At the r2SCAN+D3(BJ) level, a two-dimensional crystal of As<sub>2</sub>O<sub>3</sub> (Fdd2) (thickness of 3 layers) shows an energy of cleavage of 0.2 J/m².

According to GGA-PBE, a (110) slab of AuCu (about 10 Å thick, with zinc in place of the outermost gold) has an average nearest-neighbour interatomic distance of 2.649 Å, a thickness between the outermost atoms of 7.817 Å and a separation between a replacement atom and the closest atom in the rest of the thin film of 2.631 Å.

At the RPBE level, the point defect V<sub>Rh</sub><sup>0</sup> (next to 4 Hf, 1 In, 3 Li and 6 Rh) in LiHf<sub>2</sub>Rh<sub>4</sub>In (R-3m) (32-atom supercell, referenced to the pure elements) (remark: doubtful: it includes the strain energy of another functional's geometry) shows a ΔE<sub>f</sub> of 2.2 eV.

According to PBE+D3(BJ), a (100)-oriented surface of orthorhombic ZnGeN<sub>2</sub> (8.3 Å thick film) has an electron affinity (EA) of 4.4 eV.

As measured, GaSb (F-43m) has a shear modulus of 34.2 GPa (isotropic average of measured elastic constants), a Young's modulus of 85 GPa (polycrystal, 298 K), a C11 of 88.42 GPa (zincblende, 298 K), a C12 of 40.3 GPa (at 298 K, from ultrasonic wave velocities), a C44 of 42.8 GPa (single crystal, 302 K) and a Poisson's ratio of 0.3 (sphalerite). At the CHGNet 0.3.0 (machine-learned potential) level, zinc-blende GaSb (F-43m) shows a G<sub>H</sub> of 5.33 GPa, a modulus of elasticity (Hill average) of 15.23 GPa, an elastic stiffness coefficient c<sub>11</sub> of 41.63 GPa, an elastic stiffness coefficient c<sub>12</sub> of 33.30 GPa, an elastic stiffness coefficient c<sub>44</sub> of 6.28 GPa and a Poisson's ratio (Hill) of 0.430.

According to HSEsol, a two-dimensional crystal of PbSe (Cmcm) (thickness of 2 layers) has an ionisation energy of 4.9 eV.

At the LDA level, a two-dimensional crystal of alpha-PbO (thickness of 2 layers) shows an energy of cleavage of 0.3 J/m².

In experiments on Al (Fm-3m), the mean surface energy is 0.98 J/m². According to GGA-PBEsol, a (311)-oriented surface of Al (Fm-3m) (10.9 Å thick film) has a surface energy σ of 1.2 J/m².

At the r²SCAN level, a (010) slab of WTa2CN2 (No. 38) (8.8 Å thin film) shows a calculated bandgap of 0.0 eV.

In the lab, ZrO2 (phase not stated) shows an electron affinity of 2.4 eV. According to GGA-PBEsol, a (100)-oriented surface of ZrO<sub>2</sub> (C2/m) (12.6 Å thick film) has an electron affinity (EA) of 2.9 eV.

As measured, PbS0.5Se0.5 (alloy, Fm-3m) has a band gap of 0.33 eV (300 K). According to GGA-PBEsol, ordered PbS<sub>0.5</sub>Se<sub>0.5</sub> (P3m1) has a calculated bandgap of 1.1 eV.

According to PET-OMAD-S (machine-learned potential), As substituting for Te (site 3 of 3) in NbWSTe3 (P3m1) (1 in 12) (remark: doubtful: it includes the strain energy of another functional's geometry) has a substitution energy of 0.5 eV.

According to GGA-PBE, the point defect P<sub>O</sub> in Ba<sub>2</sub>LaSbO<sub>6</sub> (R-3) (sublattice concentration 1/24) has a net spin magnetic moment per cell of 1 Bohr magnetons and a maximum atom-resolved spin moment of 0.337 Bohr magnetons.

According to PET-OMAD-S (machine-learned potential), minrecordite (CaZnC<sub>2</sub>O<sub>6</sub>) has an alloy formation enthalpy from the R-3c parent compounds CaCO<sub>3</sub> and ZnCO<sub>3</sub> of 0.343 meV/atom.

At the PBE+D3 level, the point defect Si<sub>As</sub> (site 1 of 2) in Rb<sub>3</sub>As<sub>5</sub>O<sub>9</sub> (P31m) (sublattice concentration 1/10) shows a net spin magnetic moment per cell of 1.003 Bohr magnetons and a maximum atom-resolved spin moment of 0.232 Bohr magnetons.

According to GGA-PBE, Al<sub>3</sub>FeCo (Cm) has a ρ of 5.064 g/cm3, an average nearest-neighbour interatomic distance of 2.472 Å, a Fe–neighbour distance averaged over the 8 closest atoms of 2.534 Å and an Al–neighbour distance averaged over the 8 closest atoms of 2.572 Å.

According to r²SCAN, Zr substituting for Y in elpasolite Cs2NaYF6 (Fm-3m) (1 in 4) has an a-axis lattice constant of 8.994 Å, an average bond length at the dopant site (6 nearest neighbors) of 2.134 Å and a change in cell volume per atom of -0.633 %.

According to vdW-DF-C09, a (100)-oriented surface of AgIn (C2/m) (12.2 Å thick film) has a surface energy σ of 0.7 J/m².

At the LAK level, the point defect Al<sub>Ge</sub> in a sheet of GeCrTe<sub>3</sub> (sublattice concentration 1/6) (remark: doubtful: it includes the strain energy of another functional's geometry) shows a substitution energy of -0.1 eV.

Experiment gives ZrN (Fm-3m) a volume of 11.99 Å³/atom (diffraction). At the SevenNet-l3i5 (machine-learned potential) level, ZrN (Immm) shows a cell volume per atom of 12 Å³ per atom.

At the GGA-PBEsol level, Zr substituting for Hf (site 2 of 2) in HfTaN2 (Amm2) (16.7% Zr) shows a DOS near E<sub>F</sub> (about ±0.4 eV) of 0.318 states/eV per atom.

At the PET-OMat-S (machine-learned potential) level, a (10-11)-oriented surface of NaHg<sub>2</sub> (P6/mmm) (10.7 Å thick film) shows a surface energy σ of 0.2 J/m².

According to GGA-PBEsol, Ca6SnGeO2 (P4/mmm) has a cell volume per atom of 21 Å³ per atom.

According to PET-OMAD-S (machine-learned potential), the point defect V<sub>Si</sub><sup>0</sup> in Li<sub>15</sub>Si<sub>4</sub> (I-43d) (38-site supercell, μ_Li at the Li-rich limit) has a ΔE<sub>f</sub> of 0.1 eV.

At the r²SCAN level, the point defect V<sub>Ag</sub><sup>0</sup> in silver subfluoride (Ag<sub>2</sub>F) (P-3m1) (27-site supercell, μ_F at the F-rich limit) shows a ΔE<sub>f</sub> of -0.6 eV.

At the PET-MAD-S 1.6 (machine-learned potential) level, a (100)-oriented surface of TiPtSi<sub>2</sub> (Pmn2<sub>1</sub>) (8.0 Å thick film) shows a surface energy σ of 1.4 J/m².

In the lab, Cs2SnCl6 (Fm-3m) shows a volume of 30.78 Å³/atom (diffraction). According to PET-OMAD-S (machine-learned potential), Cs2SnCl6 (I4/mmm) has a cell volume per atom of 31 Å³ per atom.

At the rev-vdW-DF2 level, HfTaSe<sub>4</sub> (P2/m) shows a ΔH<sub>f</sub> of -1.1 eV/atom.

According to r²SCAN, the point defect Co<sub>In</sub> in ordered Sc<sub>0.6</sub>In<sub>0.4</sub>N (C2/m) (sublattice concentration 1/6) has a substitution energy of 1.1 eV.

Measurements on Fe3Si (Fm-3m) find an ordered moment of 1.2 μB (for Fe). At the PW91 level, gupeiite (Fe<sub>3</sub>Si) shows a DOS near E<sub>F</sub> (about ±0.2 eV) of 0.763 states/eV per atom, a ⟨v<sub>F</sub>⟩ of 2.562 10⁵ m/s, a spin polarisation near the Fermi level of -9.66 % and a maximum atom-resolved spin moment of 2.540 Bohr magnetons.

At the PBE+D3(BJ) level, a neutral W vacancy (next to 3 S and 3 Se) in WSeS (P-6m2) (36-atom cell) (remark: doubtful) shows a net spin magnetic moment per cell of 0.238 Bohr magnetons and a maximum atom-resolved spin moment of 0.047 Bohr magnetons.

At the GGA-PBE level, Ag<sub>2</sub>O<sub>3</sub> (Fdd2) shows a calculated minimum direct band gap of 0.617 eV.